First-principles data

1. AlHf3N (Cmcm): MACE-MPA-0 (machine-learned potential) formation energy -1.0 eV/atom
2. TiHfSi2 (R-3m), (11-20) facet, 3.8 Å film: DFT-PBE density of states within about 0.2 eV of the Fermi level 1.183 states/eV per atom
3. NaLuSSe (I41md), neutral sulfur monovacancy, 32-atom cell: DFT (r2SCAN) mean outward shift of the defect site's first shell of neighbours -0.030 Å, largest shift of a host atom 0.201 Å
4. GeSb (Fm-3m), (001) surface, 14.3 Å film: optB88-vdW density of states within about 0.2 eV of the Fermi level 0.468 states/eV per atom
5. Ge7C (P3m1): rev-vdW-DF2 density of states within about 0.4 eV of the Fermi level 0.131 states/eV per atom
6. ReMo3S7Te (P3m1): r2SCAN+rVV10+SOC density of states within about 0.4 eV of the Fermi level 0.177 states/eV per atom
7. PtTe (R-3m), bismuth at the platinum position, 1 in 14: DFT-PBEsol lattice constant a 4.007 Å, lattice constant c 19.77 Å, mean distance from the doped site to its 6 nearest neighbours 2.922 Å, change in volume per atom 1.859 %
8. SiSn (P3m1), bismuth at the tin position (next to 3 Si and 1 Sn), 1 in 12: DFT (LDA) density of states within about 0.4 eV of the Fermi level 0.246 states/eV per atom
9. body-centered tetragonal indium: DFT (LDA) density of states within about 0.2 eV of the Fermi level 0.438 states/eV per atom, mean Fermi velocity 14.79 10⁵ m/s
10. YAuGe (P63mc), (11-20) surface, 6.7 Å film: DFT (r2SCAN) work function 4.2 eV
11. Bi3Li2NaS6 (C2/m): optB88-vdW electron effective mass 0.26 m_e
12. Mo4S3Se5 (Pm): LAK computed widest gap near the Fermi level 0.918 eV, computed gap between filled and empty levels 0.918 eV
13. Ni7PdGe4Si4 (Pm), lead at the germanium position (next to 6 Ni and 2 Si), 25% Pb: DFT (r2SCAN) lattice constant a 5.453 Å, lattice constant b 6.764 Å, lattice constant c 5.919 Å, mean distance from the doped site to its 8 nearest neighbours 2.684 Å, change in volume per atom 5.095 %
14. GeBi2Sb2Se7 (P3m1), titanium at the antimony position (site 2 of 2), 1 in 6: rVV10 (remark: doubtful: the moment doesn't fit the electron count, so bands are partly filled on this k-mesh) net spin moment of the cell 0.751 μB, largest spin moment on one atom 0.633 μB
15. Pd3Co2Fe5 (P4/mmm): DFT-PBEsol density of states within about 0.4 eV of the Fermi level 0.878 states/eV per atom, spin polarisation near the Fermi level -62.49 %, largest spin moment on one atom 3.001 μB
16. rhombohedral barium titanate, neutral barium monovacancy, under +1.2% of biaxial strain in the (0001) plane, 35-atom cell: DFT-PBE net spin moment of the cell 1.938 μB, largest spin moment on one atom 0.116 μB
17. Hf2N2O (C2/m), (100) facet, 17.8 Å film: DFT-PBE electron affinity 2.8 eV
18. RhCo2 (Immm): DFT-PBEsol magnetic moment 1.4 μB/atom
19. BTaO4 (I41/amd), (110) surface, 8.8 Å film: HSE06@PBE electron affinity 3.9 eV
20. Cd3MgO4 (Amm2), (010) facet, 13.0 Å film: PBE0@PBE computed band gap 2.3 eV
21. Si4Ge3C (P3m1): GFN1-xTB (tight binding) volume 20 Å³/atom
22. Sr2HfSnO6 (I4/m), (100) surface, 11.5 Å film: DFT-PBE mean distance to the nearest neighbour 2.136 Å, distance between the film's outermost nuclei 10.80 Å, shortest distance between two atoms 1.937 Å
23. aluminum antimonide (F-43m), (110) facet, 13.1 Å film: DFT (r2SCAN) surface energy 0.7 J/m2
24. AlCu (R-3m): DFT-PBEsol volume 13 Å³/atom [measured: AlCu (C2/m): volume = 14.03 Å³/atom (diffraction)]
25. GeSc2Te4 (I-4m2): MACE-MPA-0 (machine-learned potential) volume 30 Å³/atom
26. TlNi2Se2 (I4/mmm): DFT-PBEsol lattice constant a 3.808 Å, lattice constant c 13.16 Å [measured: a = 3.888, c = 13.413 Å (diffraction)]
27. MnP-type nickel monosilicide (Pnma), (001) facet, 11.2 Å film: DFT-PBE mean distance to the nearest neighbour 2.284 Å, distance between the film's outermost nuclei 9.881 Å, shortest distance between two atoms 2.256 Å
28. Ti4CN3 (P4/mmm), (110) facet, 10.6 Å film: DFT-PBEsol work function 3.2 eV
29. Sn4Pt (Ccce), (001) facet, 6.4 Å film: r2SCAN+SOC density of states within about 0.2 eV of the Fermi level 0.451 states/eV per atom
30. Zn4SeS3 (P-43m): DFT (LDA) volume 19 Å³/atom
31. Zn4Mg2S3Se3 (P3m1), aluminum at the zinc position (site 2 of 4), 1 in 12: DFT (r2SCAN) substitution energy 1.2 eV
32. ZnMgSSe (P3m1), neutral selenium monovacancy (next to 1 Mg and 3 Zn), 48-atom cell: DFT-PBE mean outward shift of the defect site's first shell of neighbours -0.172 Å, largest shift of a host atom 0.844 Å